Q: What does PBEsol give for strontium tungsten selenide (SrW2Se6) (C2/m, monoclinic)?
A: The volume is 26.3 Å³/atom.

Q: What does PBEsol give for ZnGaAsS (R3m, rhombohedral) (+0.8% biaxial strain in the (0001) plane)?
A: The volume is 21.3 Å³/atom.

Task: estimate the GW (G₀W₀@r2SCAN) result for lead zinc telluride (PbZnTe2) (R3m, rhombohedral) (+2% biaxial strain in the (0001) plane).
Answer: calculated smallest direct gap 1.358 eV

Task: estimate the LDA result for C4H5N2O3P (P21/c, monoclinic) (at 4 GPa) (remark: doubtful).
Answer: hole mass (harmonic mean over directions) 2.643 m_e

Task: estimate the BEEF-vdW result for Zr3TaC2N2 (R-3m, rhombohedral) (remark: doubtful: it includes the strain energy of another functional's geometry).
Answer: formation energy -1.27 eV/atom

Q: What does GW (G₀W₀@HSE06) give for magnesium mercury zinc sulfide (MgHg2Zn3S6) (Pmm2, orthorhombic) (at 2 GPa)?
A: The calculated smallest direct gap is 2.423 eV.

Q: What does r²SCAN give for BaSrCa2Bi2O (I4mm, tetragonal)?
A: The hole mass (harmonic mean over directions) is 0.233 m_e.

Task: estimate the M06-SX result for Ba5Bi2OTe (P4/mmm).
Answer: calculated band gap 0.91 eV

Q: What does r²SCAN give for an isolated sheet of niobium sulfide (NbS2) (-1% uniaxial strain in its plane, at right angles to a shortest lattice vector)?
A: The work function is 5.40 eV.

Q: What does HSE06 give for chromium ruthenium iron phosphide (CrRuFe2P4) (Pm, monoclinic)?
A: The magnetic moment is 0.52 μB/atom.

Q: What does PBEsol give for HfNiSiAs (P4/nmm, tetragonal)?
A: The calculated band gap is 0.00 eV.

Q: What does r2SCAN+D3(BJ) give for Sb2SSeTe (C2/m) (remark: without LO-TO splitting)?
A: The highest zone-center phonon is 220 cm-1.

Task: estimate the PBEsol+DMFT result for intermetallic NbCoNiAl (P4/nmm, tetragonal).
Answer: largest lasting moment of a d shell in the paramagnet 0.587 μB, largest instantaneous moment of a d shell 1.717 μB and mass enhancement of the quasiparticles 1.832

Task: estimate the r²SCAN result for platinum telluride (Pt2Te) (P63/mmc, hexagonal).
Answer: bulk modulus 162 GPa

Task: estimate the PET-MAD-S 1.6 (machine-learned potential) result for ilmenite-type ZnSiO3 (R-3) (+2% biaxial strain in the (10-10) plane, other dimensions held).
Answer: energy relative to the unstrained cell 10.39 meV/atom and mean in-plane stress, positive in tension 8.714 GPa

Q: What does r²SCAN give for intermetallic Cs3RbSn4Bi4 (Cm, monoclinic) (-3% uniaxial strain along [001])?
A: The longest distance from Rb to its first shell of neighbours is 3.844 Å and the mean transverse strain is 0.919 %.

Task: estimate the PBEsol result for In5B2P5As2 (Imm2, orthorhombic).
Answer: volume 21.5 Å³/atom

Task: estimate the AM05 result for TiCo2Ga (Fm-3m).
Answer: elastic constant C12 167.0 GPa, elastic constant C44 126.6 GPa, largest spin moment on one atom 0.514 μB, Poisson's ratio (Hill average) 0.309, longitudinal speed of sound in a polycrystal 6.204 km/s and transverse speed of sound in a polycrystal 3.260 km/s

Q: What does PBEsol give for intermetallic Rh4CuAl5 (P4/mmm, tetragonal) (-2.4% biaxial strain in the (001) plane)?
A: The volume is 12.8 Å³/atom.

Q: What does PBEsol give for AgNa2AsS4 (Pmn21)?
A: The formation energy is -0.50 eV/atom.

Q: What does r²SCAN give for ruthenium boride (Ru2B3) (P63/mmc, hexagonal)?
A: The volume is 9.4 Å³/atom.
In experiments on it, the volume is 9.36 Å³/atom (diffraction).

Q: What does HSE06 give for SrPdS2O (Cmcm, orthorhombic) (on the lattice of SrNiS2O)?
A: The calculated band gap is 0.00 eV.

Task: estimate the r2SCAN+rVV10 result for Ge3SSe2Te3 (P3m1, trigonal).
Answer: formation energy -0.02 eV/atom

Task: estimate the MACE-MPA-0 (machine-learned potential) result for VWTiHf2N5 (Imm2).
Answer: volume 10.6 Å³/atom

Q: What does r²SCAN give for lanthanum nickel cobalt silicide (La2Ni4CoSi3) (P-4m2, tetragonal) (+5.4% shear strain between [100] and [001])?
A: The mean distance to the nearest neighbour is 2.475 Å, the shortest distance from Co to its first shell of neighbours is 2.339 Å and the longest distance from Co to its first shell of neighbours is 2.402 Å.

Q: What does HSE06+BSE give for NaCuSe (Cmme) (+1% biaxial strain in the (001) plane)?
A: The reflectance at 589 nm is 19.55 % and the refractive index at 589 nm is 2.585.

Task: estimate the B3PW91 result for HgCd3S3Te (R3m, rhombohedral).
Answer: calculated band gap 0.56 eV

Task: estimate the PET-MAD-S 1.6 (machine-learned potential) result for BaPdSn2 (Cmcm).
Answer: volume 28.2 Å³/atom

Task: estimate the mBEEF result for intermetallic EuHg (Pm-3m, cubic) (started as Pnma).
Answer: magnetic moment 3.58 μB/atom

Q: What does r²SCAN give for gallium aluminum antimonide (Ga2Al5Sb7) (R3m, rhombohedral) (+1% biaxial strain in the (0001) plane)?
A: The strain normal to the (0001) plane is -0.486 %.

Q: What does r²SCAN give for Hg3Zn3SSe5 (P3m1, trigonal) (+3.6% biaxial strain in the (0001) plane, other dimensions held) (remark: doubtful: the gap is so narrow that the bands may be crossed or inverted)?
A: The calculated band gap is 0.04 eV.

Q: What does r²SCAN give for Pb3Be3S2Se4 (Cm) (+0.75% uniaxial strain along [010])?
A: The hole mass (harmonic mean over directions) is 0.620 m_e, the median energy of the optical transitions is 4.829 eV, the energy relative to the unstrained cell is 0.266 meV/atom and the uniaxial stress, positive in tension is 0.484 GPa.